Calculated properties

crystal	space group	case	method	remark	result	experiment
Al4CoMgO8	F-43m	-	DFT (PBEsol)	-	computed VBM–CBM gap 0.85 eV	-
In2Cu2BiSb	P-4m2	-	MS-B86bl	doubtful: it includes the strain energy of another functional's geometry	E_f 0.04 eV/atom	-
Sn4PbSe5	C2/m	biaxially strained by +2.4% in the (001) plane	hybrid DFT (HSE06)	-	computed VBM–CBM gap 0.00 eV	-
CH4N2Se	Pmc21	shear strain of +5.4% between the [100] and [001] directions	PET-OMat-S+D3(BJ) (machine-learned potential)	-	energy relative to the unstrained structure 0.080 meV/atom; shear stress τ -0.026 GPa	-
Co3AgCu4	P2/m	-	PET-OMat-S (machine-learned potential)	-	volume 12.3 Å³ per atom	-
FePb2C6N6	P-3	-	HISS	-	effective mass of electrons 1.33 mₑ	-
FeB	Pnma	spin spiral with a rotation angle of 90°	DFT (LDA)	-	maximum local spin moment 0.153 μ_B	FeB (Pnma): ordered moment = 1.1 μB (for Fe, 4 K, magnetisation)
MgGa2SnN4	Pmm2	-	DFT (PBEsol)	doubtful	harmonic mean of the directional hole effective masses 1.208 mₑ	-
C4H5BrN2O	P-1	-	MGGAC	-	computed smallest direct gap 4.477 eV	-
Mg2Ga2Sn3	P-1	-	hybrid DFT (HSE06)	-	volume 24.0 Å³ per atom	-
Ag2Mo	Cmcm	-	DFT (PBEsol)	-	density of states within about 0.2 eV of the Fermi energy 0.891 states/eV per atom	-
AuPd3	Cmmm	-	DFT (PBEsol)	-	B0 197 GPa	-